Computed values

MnP-type iron arsenide, -1.2% (010) biaxial strain by MACE-MPA-0 (machine-learned potential) => volume 13.0 Å³/atom [experimental value: unstrained FeAs (Pnma): volume = 13.81 Å³/atom (diffraction)]
Al<sub>3</sub>Sc<sub>4</sub>N<sub>7</sub> (R-3m, No. 166), ordering with R-3m symmetry, 43% of pairs unlike by MACE-MPA-0 (machine-learned potential) => energy relative to the R-3m order with 29% unlike pairs -15.46 meV/atom
Li<sub>4</sub>Cl<sub>3</sub>Br (C2/m, No. 12) by GW (G0W0 from PBEsol) => theoretical band gap 7.99 eV
titanium disulfide (P-3m1, No. 164), [1-100] axis strained uniaxially by +2.4% by r2SCAN+rVV10 => volume 19.6 Å³/atom [experimental value: unstrained TiS2 (P-3m1): volume = 18.96 Å³/atom (diffraction)]
LiKTe<sub>2</sub> (P6<sub>3</sub>/mmc, No. 194) by AM05 (remark: doubtful: the gap is so narrow that the bands may be crossed or inverted) => theoretical smallest direct gap 0.066 eV
nickel(II) chloride, atomically thin sheet, biaxial in-plane strain ε = +1.2% by r2SCAN => largest spin moment on one atom 1.602 μB, energy relative to the unstrained cell 2.254 meV/atom, mean in-plane stress, positive in tension 0.845 N/m
lithium antimonide (Fm-3m, No. 225), at the lattice parameters of Li<sub>3</sub>Bi by PBE => bulk modulus 24 GPa
GaRbH<sub>4</sub> (I-4m2, No. 119), shear strain of +4.5% between the [001] and [110] directions by HSE06@PBE => theoretical smallest direct gap 4.954 eV
Cr<sub>2</sub>HfN<sub>3</sub> (I4/mmm, No. 139) by PBEsol (remark: doubtful) => largest spin moment on one atom 2.553 μB
AlGaSe<sub>3</sub> (C2/m, No. 12), +2% (001) biaxial strain, out-of-plane dimension fixed by PBE+D3(BJ) => theoretical band gap 0.00 eV
scandium niobate (P-4m2, No. 115) by PBE => volume 10.8 Å³/atom
molybdenum disulphide, atomically thin sheet, uniaxial strain of +1.6% in the sheet plane, transverse to the shortest primitive vector, no Poisson relaxation by PET-OMAD-S (machine-learned potential) => lowest optical phonon at the zone centre (negative if imaginary) 259.7 cm⁻¹
CdGe<sub>4</sub>Se<sub>2</sub>Te<sub>3</sub> (I4mm, No. 107) by PET-OMat-S (machine-learned potential) (remark: without LO-TO splitting) => highest zone-center phonon 196 cm-1
SnZrSrBaO<sub>6</sub> (Pmmm, No. 47) by PBEsol (remark: without LO-TO splitting) => highest zone-center phonon 779 cm-1
Zn<sub>3</sub>BeS<sub>4</sub> (P3m1, No. 156) by GW (G0W0 from PBEsol) => theoretical band gap 3.81 eV
ReMo<sub>3</sub>S<sub>5</sub>Se<sub>3</sub> (P3m1, No. 156) by PBE => magnetic moment 0.03 μB/atom
Pt<sub>3</sub>Co<sub>3</sub>Fe<sub>2</sub> (P-4m2, No. 115), ε = +2.4% along [001], all other strain components zero by MACE-MPA-0 (machine-learned potential) => energy relative to the unstrained cell 7.011 meV/atom, uniaxial stress, positive in tension 6.972 GPa
anatase titanium dioxide (I4<sub>1</sub>/amd, No. 141) by WC => theoretical band gap 2.09 eV [experimental value: band gap = 3.2 eV (anatase, bulk)]
Cu3GaN (Pm-3m), at 7.5 GPa by PBEsol => volume 11.5 Å³/atom
B2 CdCa by MACE-MPA-0 (machine-learned potential) => formation energy -0.37 eV/atom
MgCd3Mn4O8 (P3m1) by PBEsol (remark: not the ground state) => density 5.263 g/cm³, mean distance to the nearest neighbour 2.031 Å, lattice constant a 6.825 Å, lattice constant c 5.548 Å, mean distance from the Mn site to its 4 nearest neighbours 2.035 Å
cubic lanthana (Ia-3, No. 206) by r2SCAN => volume 18.4 Å³/atom [experimental value: volume = 18.62 Å³/atom (diffraction)]
Au<sub>2</sub>LaSi<sub>2</sub> (I4/mmm, No. 139) by PET-MAD-S 1.6 (machine-learned potential) (remark: without LO-TO splitting) => highest zone-center phonon 477 cm-1
Co<sub>9</sub>NbTa<sub>2</sub> (P4/mmm, No. 123) by MACE-MPA-0 (machine-learned potential) => shear modulus (Hill average) 114.7 GPa, Young's modulus (Hill average) 296.6 GPa, elastic constant C11 339.4 GPa, elastic constant C12 186.3 GPa, elastic constant C13 187.4 GPa, elastic constant C33 346.7 GPa